{"formula": "ScCuRhSi2", "sg": "F222", "xc": "r²SCAN", "atomic volume [Å³/atom]": 14.9}
{"formula": "KCs2H6N3", "sg": "Cm, #8", "xc": "PBEsol", "atomic volume [Å³/atom]": 16.6}
{"formula": "HAlO2", "sg": "R3m", "xc": "AM05", "atomic volume [Å³/atom]": 7.8, "observed": "HAlO2 (Pnma): volume 7.37 Å³/atom (diffraction)"}
{"formula": "MoN2", "sg": "P-6m2, #187", "case": "(0001) in-plane biaxial strain of -3%", "xc": "PBEsol", "atomic volume [Å³/atom]": 8.9}
{"formula": "AlIn4P4Sb", "sg": "Imm2, #44", "case": "[010] axis strained uniaxially by +1.5%", "xc": "GFN1-xTB (tight binding)", "atomic volume [Å³/atom]": 26.5}
{"formula": "MoTi2S5Se", "sg": "Cm, #8", "xc": "HSE06+D3(BJ)", "atomic volume [Å³/atom]": 17.7}
{"formula": "Al6Si5", "sg": "R-3c", "case": "-0.8% biaxial strain in the (0001) plane", "xc": "r²SCAN+D3(BJ)-ATM", "atomic volume [Å³/atom]": 18.8}
{"formula": "TiCrSi3C5", "sg": "P3m1, #156", "case": "(0001) in-plane biaxial strain of +0.5%", "xc": "PBEsol", "atomic volume [Å³/atom]": 11.1}
{"formula": "Ga3Ni3Ir3MgLi2", "sg": "Imm2, #44", "xc": "BEEF-vdW", "atomic volume [Å³/atom]": 13.1}
{"formula": "Ga3RuCa2", "sg": "R-3m, #166", "xc": "LDA", "atomic volume [Å³/atom]": 17.8}
{"formula": "CaSr5GeO8", "sg": "Immm, #71", "xc": "r²SCAN", "atomic volume [Å³/atom]": 16.3}
{"formula": "ZnBa2SeO6", "sg": "Fm-3m, #225", "xc": "r²SCAN", "atomic volume [Å³/atom]": 12.7}
{"formula": "NiCuAl", "sg": "Cmcm", "case": "+1.2% biaxial strain in the (010) plane", "xc": "PET-OMat-S (machine-learned potential)", "atomic volume [Å³/atom]": 12.1}
{"formula": "BaAuCuZn", "sg": "R3m", "xc": "AM05", "atomic volume [Å³/atom]": 23.0}
{"formula": "BaSr4Te5", "sg": "I4/mmm, #139", "xc": "r²SCAN+rVV10", "atomic volume [Å³/atom]": 38.4}
{"formula": "Sc5LuN6", "sg": "P-3m1, #164", "xc": "r²SCAN", "atomic volume [Å³/atom]": 11.7}
{"formula": "ScAgTe2", "sg": "P-3m1", "xc": "PET-OMAD-S (machine-learned potential)", "atomic volume [Å³/atom]": 25.1}
{"formula": "Bi2Ca2Ba", "sg": "P-3m1, #164", "xc": "r²SCAN", "atomic volume [Å³/atom]": 40.9}
{"formula": "CuIr2Y2", "sg": "Immm, #71", "case": "[010] axis strained uniaxially by -1.5%", "xc": "r²SCAN+SOC", "atomic volume [Å³/atom]": 19.5}
{"formula": "Zn3Hg2S3Se2", "sg": "R3m, #160", "xc": "PET-OMat-S (machine-learned potential)", "atomic volume [Å³/atom]": 24.1}
{"formula": "NbBTe", "sg": "R-3m, #166", "xc": "LDA", "atomic volume [Å³/atom]": 16.3}
{"formula": "AlGaAg2O4", "sg": "I-4, #82", "xc": "PBEsol+U", "atomic volume [Å³/atom]": 12.9}
{"formula": "RhIr", "sg": "I4_1/amd, #141", "xc": "PBEsol", "atomic volume [Å³/atom]": 13.7}
{"formula": "InZnNO", "sg": "Pmc2_1, #26", "xc": "vdW-DF-cx", "atomic volume [Å³/atom]": 14.1}
{"formula": "ScGe", "sg": "Cmcm, #63", "case": "(001) in-plane biaxial strain of +1.6%", "xc": "HSE06", "atomic volume [Å³/atom]": 19.5}
{"formula": "Al3GaAs3Sb", "sg": "Cm, #8", "xc": "HSE06", "atomic volume [Å³/atom]": 24.4}
{"formula": "CuAg5", "sg": "P-3m1, #164", "xc": "HSE06", "atomic volume [Å³/atom]": 16.8}
{"formula": "GaAu3Ba", "sg": "I4mm, #107", "xc": "SevenNet-l3i5 (machine-learned potential)", "atomic volume [Å³/atom]": 24.5}
{"formula": "Si3P4", "sg": "Fd-3m, #227", "xc": "WC", "atomic volume [Å³/atom]": 17.2}
{"formula": "SnMgSeO6", "sg": "P312, #149", "xc": "r²SCAN+D3(BJ)", "atomic volume [Å³/atom]": 10.9}
{"formula": "Pt3CoSi8", "sg": "Pm-3m, #221", "xc": "MS-B86bl", "atomic volume [Å³/atom]": 15.1}
{"formula": "Hf2Te", "sg": "I4/mmm", "xc": "LDA", "atomic volume [Å³/atom]": 20.8}